DFT results

Formula	Space group	Case	Functional	Remark	Result	observed
beta-InSe	P6₃/mmc, #194	-	WC	-	calculated smallest direct gap 0.311 eV	band gap 1.34 eV (single crystal, 17 K, optical absorption edge)
Pt2Mo-type Ni₂V (0 0 1) surface	-	d_slab = 11.3 Å	PW91	doubtful: it includes the strain energy of another functional's geometry	surface formation energy 2.63 J/m^2	-